* orthorhombic AlLa2Te in Cmcm: DFT-r2SCAN shear modulus 29 GPa, modulus of elasticity 75 GPa
* hexagonal BCo3GdZn(0001) slab in P6/mmm: DFT-r2SCAN surface energy per unit area 1.7 J/m^2
* triclinic O4SbTi in P-1: DFT-r2SCAN formation energy from the elements -2.4 eV per atom
* SrCa(O2)2 in P4/mmm: r2SCAN+rVV10 volume 13 Å^3/atom
* rhombohedral AsBa2Br in R-3m: DFT-r2SCAN lattice contribution to the thermal conductivity at room temperature, maximized over direction (Boltzmann equation, r2SCAN functional) 2.32 W/m-K, lattice thermal conductivity enhancement on isotopic purification at room temperature (r2SCAN) 0.43 %
* orthorhombic GeHfS3 in Pnma: r2SCAN, of the electrons alone, at long wavelengths index of refraction 2.683, linear birefringence 0.452
* orthorhombic In3PTe3(011) slab in Pmn21: r2SCAN+rVV10 surface energy per unit area 0.5 J/m^2
* rhombohedral ordered PbSe0.5S0.5 in R-3m: r2SCAN+rVV10 volume 28 Å^3/atom
* AgZn2AlTe4 in I-42m: r2SCAN+rVV10 lattice contribution to the thermal conductivity at room temperature, maximized over direction (Boltzmann equation, r2SCAN functional) 4.67 W/m-K, increase in lattice thermal conductivity on isotopic purification at room temperature (dispersion-corrected r2SCAN) 1.17 %
* cubic Mg2NSc6(311) slab in Fm-3m: DFT-r2SCAN work function 3.3 eV
* tetragonal HfLaPd6 in P4/mmm: Ziman's formula (on r2SCAN's electron-phonon coupling, with PBEsol's spin-orbit correction) (1/ρ)(dρ/dT) of the phonon-limited resistivity at room temperature in r2SCAN with any SOC correction 0.350 % per K
* BaAg2Sn2 in C2/m, no spin: r2SCAN+rVV10 ρ 7.40 g cm⁻³, atomization energy per atom 3.55 eV per atom, total DOS at the Fermi energy 0.349 per eV per atom; vs experiment: BaAg2Sn2 (ThCr2Si2 type, I4/mmm): density 7.47 g/cm³ (X-ray density, X-ray diffraction)
* tetragonal Ba3O6Sc2 in I4/mmm: DFT-r2SCAN magnetization M 0.0 Bohr magnetons per atom
* LiInW2O8 in C2/c: DFT-r2SCAN shear modulus 52 GPa, modulus of elasticity 133 GPa
* orthorhombic ordered CdTe0.25Se0.75 in Pmm2: r2SCAN+rVV10 largest longitudinal-mode acousto-optic figure of merit 13.10 10⁻¹⁵ s³/kg, highest value of the Brillouin figure n⁷p²/(ρv) 34.8 10⁻⁹ m² s/kg, pressure coefficient of the mean refractive index -7.36 10⁻³ per GPa, largest stress-optical coefficient 34.55 per TPa
* cubic Co2GaHf in Fm-3m: DFT-r2SCAN max. atomic moment 1.21 μB, saturation magnetisation μ_0M_s 0.00 T, spin polarization ratio at the Fermi energy (absolute value) 0.00 %, energy by which FM order is favored over the best competing order -54 meV per magnetic atom; vs experiment: saturation moment per atom 0.15 μB
* orthorhombic BaNb6O16 in Amm2: r2SCANh formation energy from the elements -3.0 eV per atom
* triclinic O13P4Pb3 in P-1: HSE06+D3 formation energy from the elements -2.1 eV per atom
* trigonal Bi2Mg2Yb in P-3m1: Boltzmann equation in r2SCAN (remark: without scattering by electrons) κ_L,max/κ_L,min at room temperature (r2SCAN, BTE) 1.34, worst-direction phonon thermal conductivity k_ph at room temperature (Boltzmann transport, r2SCAN) 3.41 W/m-K, average lattice thermal conductivity at room temperature from the Boltzmann transport equation with r2SCAN 3.80 W/m-K; vs experiment: thermal conductivity 2.8 W/(m K) (polycrystal, 95% dense, 295 K, less the electrons' part, laser flash)
* tetragonal HgZr2 in I4/mmm: Meep, on r2SCAN dense L/S contrast of the mask 93.0 %, mask-induced best-focus difference between two pitches 12.5 nm
* tetragonal TbCrO4 (terbium chromate(V)) in I41/a: r2SCAN+U volume 12 Å^3/atom; vs experiment: TbCrO4 (I41/amd): volume 13.44 Å³/atom (diffraction)
* triclinic K4O21Te2U5 in P-1: DFT-r2SCAN ρ 5.87 g cm⁻³, signed distance to the hull of all other phases (positive above) -3 meV atom⁻¹, atomization energy per atom 5.71 eV per atom
* orthorhombic As2Bi24O41(100) slab in P222: DFT-r2SCAN (remark: may be polar) surface energy per unit area 0.8 J/m^2
* orthorhombic F3Mn2O in Imma: r2SCAN+U phonon mean free path at 50% cumulative lattice thermal conductivity at room temperature (BTE, r2SCAN+U) 10.0 nm, four-phonon scattering fraction for heat-carrying modes at room temperature from the Boltzmann transport equation with r2SCAN+U 10.5 %
* Mg2Ge3O8 in C2/m: harmonic phonons in HSE06 (as a correction to r2SCAN's) mean phonon wavenumber at the HSE06 level 431 cm⁻¹, HSE06 zero-point energy 80.1 meV atom⁻¹, minimum phonon frequency over cell-doubling q-points from HSE06 (negative values denote imaginary frequencies) 42 cm⁻¹, highest phonon wavenumber from the HSE06 hybrid functional 800 cm⁻¹, 1D u_rms (O, 0 K, HSE06) 0.0498 angstrom, average force constant of oxygen (HSE06) 273 N/m
* trigonal BBrO3Pb2 in P321: DFT-HSE06 volume 21 Å^3/atom
* monoclinic Ag2Nb4O11 in Cc: DFT-r2SCAN magnetization M 0.0 Bohr magnetons per atom
* monoclinic CoLaN3 in C2/m, temperature: 900, carriers: electrons, doping: 19: DFT-r2SCAN n-type power factor anisotropy at 900 K (AMSET, best-axis peak over worst-axis value at the same doping) 1.9, maximum n-type thermoelectric figure of merit at 900 K for an assumed κ_L 0.58, deformation potential constant E_1 for electrons 1.2 eV, ion-clamped dielectric constant passed to AMSET 11.1, static relative permittivity supplied to AMSET 21.0, effective polar optical phonon energy 33 meV
* orthorhombic Fe3Rh5 in Cmmm: DFT-r2SCAN (remark: the magnetic order is undecided) magnetization M 1.7 Bohr magnetons per atom
* tetragonal Al2GeS in I-42d: AMSET without the carriers' screening of phonons (r2SCAN's bands fitted to HSE06's, with spin-orbit coupling) polar optical phonon (POP) fraction of intrinsic hole scattering at 600 K 91 %, AMSET p-type PF_best/PF_worst at 600 K and the optimal doping for the best axis 1.4, doping-optimised p-type AMSET power factor along the most favourable axis at 600 K 44.2 μW/(cm K²), electrical conductivity σ computed with AMSET for 10¹⁹ cm⁻³ hole doping at 600 K 23 S/cm, hole mobility at p = 10¹⁹ cm⁻³ and 600 K (AMSET) 14 cm² V⁻¹ s⁻¹
* MoRu8 in I4/mmm: DFT-r2SCAN magnetization M 0.0 Bohr magnetons per atom
* monoclinic FeIn3O10Ti2 in P21: r2SCAN+U, with HSE06's ε∞ static relative permittivity 31